formula & case & functional & remark & result & measured \\
\hline
cubic perovskite MnRbF$_{3}$ & - & PET-OMat-S+D3(BJ) (machine-learned potential) & not the ground state & shear modulus (Hill average) 30.30 GPa; Young's modulus (Hill average) 78.08 GPa; elastic constant C11 109.8 GPa; elastic constant C12 37.33 GPa; elastic constant C44 26.88 GPa; Poisson's ratio (Hill average) 0.288 & shear modulus 34.1 GPa, C11 117.4 GPa (300 K, continuous-wave ultrasonic transmission), C12 42.1 GPa (single crystal, 298 K, adiabatic), C44 31.93 GPa (300 K, continuous-wave ultrasonic transmission), Poisson's ratio 0.284 (cubic perovskite, 300 K, Hill average of measured single-crystal elastic constants, ultrasonic pulse) \\
antifluorite K$_{2}$S & (111) facet, 12.7 Å film & TPSS & - & ionization energy 3.17 eV & - \\